Computed values

formula  symmetry  case  measured  method  volume [Å³/atom]
cubic SZn  -  at 12 GPa  SZn (F-43m) at ambient pressure: volume 19.78 Å³/atom (diffraction)  PBEsol+D3  17.1
Fe$_{2}$InV  Fm-3m  -  -  DFT (PBEsol)  12.7
YGa2  P6/mmm  -  volume 21.10 Å³/atom (diffraction)  DFT (PBE)  21.3
B2NP  P-4m2  +4.5% uniaxial strain along [001]  -  DFT (PBEsol)  8.8
Li3Sb  Fm-3m  -  volume 17.75 Å³/atom (diffraction)  vdW-DF-cx  17.9
AlInMgO$_{4}$  R3m  -  -  PET-OMat-S (machine-learned potential)  11.5
N$_{2}$SiW  P3m1  -  -  DFT (r2SCAN)  10.4
Heusler Pt$_{2}$ScSn  -  -  volume 17.28 Å³/atom (diffraction)  MS2  17.4
B1 NSc  -  at 3 GPa  NSc (Fm-3m) at ambient pressure: volume 10.94 Å³/atom (diffraction)  DFT (LDA)  10.7
KSe$_{3}$Br  R3m  -  -  DFT (PBEsol)  32.9
Au  Fm-3m  -  volume 16.88 Å³/atom (293 K, diffraction)  DFT (PBEsol)  17.0
N$_{3}$Na  R-3m  started as R-3m  -  PET-OMat-S (machine-learned potential)  15.2
ordered Sc$_{0.5}$In$_{0.5}$N  I-42d  -  -  PET-OMAD-S (machine-learned potential)  14.8
Ta2NbN3  R32  +2.4% biaxial strain in the (0001) plane  -  DFT (r2SCAN)  11.3
ClCsO$_{3}$  R3m  -  volume 19.67 Å³/atom (298 K, diffraction)  DFT (PBEsol)  19.4
rutile F$_{2}$Mg  -  at 3 GPa  F2Mg (P42/mnm) at ambient pressure: volume 10.73 Å³/atom (diffraction)  DFT (PBEsol)  10.6